DFT results

According to HSEsol, Hf5N6Y (C2/m) has a calculated bandgap energy of 0.00 eV. At the HSE06 level, Cd3Ce (I4/mmm) shows a calculated bandgap energy of 0.00 eV. At the HSEsol level, AsCuMg(10-10) (P63mc) (10.6 Å film) (remark: doubtful: so small a gap may close between the k-points) shows a calculated bandgap energy of 0.07 eV. According to r2SCAN, a (10-10) thin film of AlMgZr (about 14 Å thick (on the ordered crystal's own axes), with Si for the outermost Al) has a calculated bandgap energy of 0.00 eV. At the optB88-vdW level, the (001) surface of Sr3Au2Sn2 (C2/m) (7.6 Å film) shows a calculated bandgap energy of 0.00 eV. At the HSE06 level, Cr7Nb6(10-11) (R-3m) (8.3 Å film) shows a calculated bandgap energy of 0.00 eV. According to HSE06, the (10-10) surface of TaNiSi (P-62m) (5.3 Å film) has a calculated bandgap energy of 0.00 eV. According to r2SCAN+SOC, MgMo2Si2 (P4/mbm) has a calculated bandgap energy of 0.00 eV. At the HISS level, Al2Ir(10-10) (P-62m) (18.4 Å film) shows a calculated bandgap energy of 0.00 eV. At the HSE06 level, the (10-10) surface of Ti6Pb2O (P-3m1) (10.3 Å film) shows a calculated bandgap energy of 0.00 eV. According to HISS, C2Hf3N2Zr (R3m) has a calculated bandgap energy of 0.00 eV. At the HSE06 level, the (11-20) surface of Ca2MgS3 (P-3m1) (9.7 Å film) shows a calculated bandgap energy of 3.03 eV. According to vdW-DF3-opt1, C2CrSc2(001) (C2/m) (22.0 Å film) has a calculated bandgap energy of 0.00 eV. At the LDA level, a (0001) thin film of Al3Cr (about 9 Å thick, with In for the outermost Al) shows a calculated bandgap energy of 0.00 eV. Experimentally, AsIn (wurtzite, P63mc) has a band gap of 0.48 eV (nanostructure, 10 K, polarized photocurrent spectroscopy). At the HSE06 level, wurtzite AsIn (P63mc) shows a calculated bandgap energy of 0.45 eV. At the PBEsol+SOC level, Cl5K2Ni (I4mm) shows a calculated bandgap energy of 0.37 eV. Experiment gives bulk TiAl (P4/mmm) a band gap of 0 eV (metallic, no gap). According to v2-sregTM, the (0001) surface of TiAl (R-3m) (9.1 Å film) has a calculated bandgap energy of 0.00 eV. Experimentally, bulk KBr (Fm-3m) has a band gap of 7.4 eV. At the GW (G0W0 from r2SCAN) level, the (001) surface of rock-salt KBr (Fm-3m) (16.4 Å film) (remark: doubtful) shows a calculated bandgap energy of 7.42 eV. At the HSEsol+SOC level, the (10-10) surface of CaSb (P63/mmc) (12.3 Å film) shows a calculated bandgap energy of 0.00 eV. At the rev-vdW-DF2 level, InLa2ScSe6 (Pm) shows a calculated bandgap energy of 0.77 eV. At the HSE06 level, Au2Ga2HfLa (P-6m2) shows a calculated bandgap energy of 0.00 eV. At the LDA level, B4HfTi(100) (I-4m2) (8.0 Å film) shows a calculated bandgap energy of 0.00 eV. According to GW (G0W0 from HSE06), As2Cd2PSbSi2 (C2) has a calculated bandgap energy of 1.41 eV. According to optB88-vdW, a (10-10) thin film of AuInZr (about 12 Å thick (on the ordered crystal's own axes)) has a calculated bandgap energy of 0.00 eV. At the LDA level, SSe3Si2 (C2/m) shows a calculated bandgap energy of 1.93 eV. According to PBEsol, C3Hf2Mo2 (C2/m) has a calculated bandgap energy of 0.00 eV. In experiments on BaCu2Se2 (Pnma), the band gap is 1.63 eV (diffuse reflectance). According to r2SCAN+D4, BaCu2Se2 (P-3m1) has a calculated bandgap energy of 0.96 eV. According to HISS, double perovskite La2O6PtZn(010) (8.6 Å film) has a calculated bandgap energy of 2.49 eV. According to HSE06, the (100) surface of Ag2Cu3 (P4/mmm) (9.7 Å film) has a calculated bandgap energy of 0.00 eV. According to HISS, Mg4Sr(110) (I4/m) (10.2 Å film) has a calculated bandgap energy of 0.00 eV. At the r2SCAN+D3(BJ) level, Zr2VSe6 (C2/m) shows a calculated bandgap energy of 0.00 eV. According to HSEsol, GeNbPd (Pnma) has a calculated bandgap energy of 0.00 eV.